First-principles data

| Formula | Symmetry | Case | Theory | Remark | Electron work function [eV] | observed |
|---|---|---|---|---|---|---|
| TaNbP2 | Imm2 | (100) surface, 8.3 Å film | DFT-PBE | - | 4.63 | - |
| Co$_2$PtSi$_6$(10-10) | P-3m1 | film 9.9 angstroms in thickness | DFT-PBEsol | - | 4.99 | - |
| TiSi | - | (001)-oriented film, t ≈ 10 Å, outermost Si atoms replaced with Cu | DFT-PBEsol | - | 3.95 | - |
| D019 Mg$_3$Sn(0001) | - | film 12.9 angstroms in thickness | DFT-r2SCAN | - | 3.59 | - |
| MgAg | R-3m | (10-10) surface, 6.1 Å film | DFT-PBE | - | 3.73 | - |
| K$_2$Au$_3$ | - | (100)-oriented film, t ≈ 7 Å, outermost Au atoms replaced with Ni | DFT-PBEsol | - | 2.83 | - |
| BaMgGe | - | (100)-oriented film, t ≈ 12 Å, outermost Mg atoms replaced with In | DFT-HSE06 | doubtful: this k-mesh is coarse for a metal | 3.29 | - |
| TiNbO$_4$ | - | (100)-oriented film, ~10 Å slab cut parallel to {110} of the tetragonal parent structure, with Se occupying the outermost O sites | PBEsol+U | - | 5.10 | - |
| orthorhombic NiGe | Pnma | (010) surface, 6.8 Å film | DFT (LDA) | - | 4.88 | - |
| CoFe(010) | Cmme | film 4.0 angstroms in thickness | revPBE | - | 4.48 | - |
| HfW | Cmmm | (100) surface, 11.7 Å film | DFT-PBE | - | 3.72 | - |
| SrAuBi(11-20) | P6$_3$/mmc | film 7.3 angstroms in thickness | DFT-PBE | doubtful | 3.81 | - |
| TiS$_2$ | P-3m1 | two-dimensional crystal, 4-layer-thick film | DFT (LDA) | - | 6.08 | - |
| Sb2STe2 | R3m | sheet, 3 layers | PBE+D3(BJ) | doubtful | 5.67 | Sb2STe2 (R-3m): work function = 5 eV (single crystal, (0001) face, two-photon photoemission) |
| MnP-type PdSi(001) | Pnma | film 6.1 angstroms in thickness | DFT-PBEsol | - | 4.59 | - |
| Ti3CN2 | P-3m1 | (10-10) surface, 7.9 Å film | DFT-r2SCAN | - | 3.97 | - |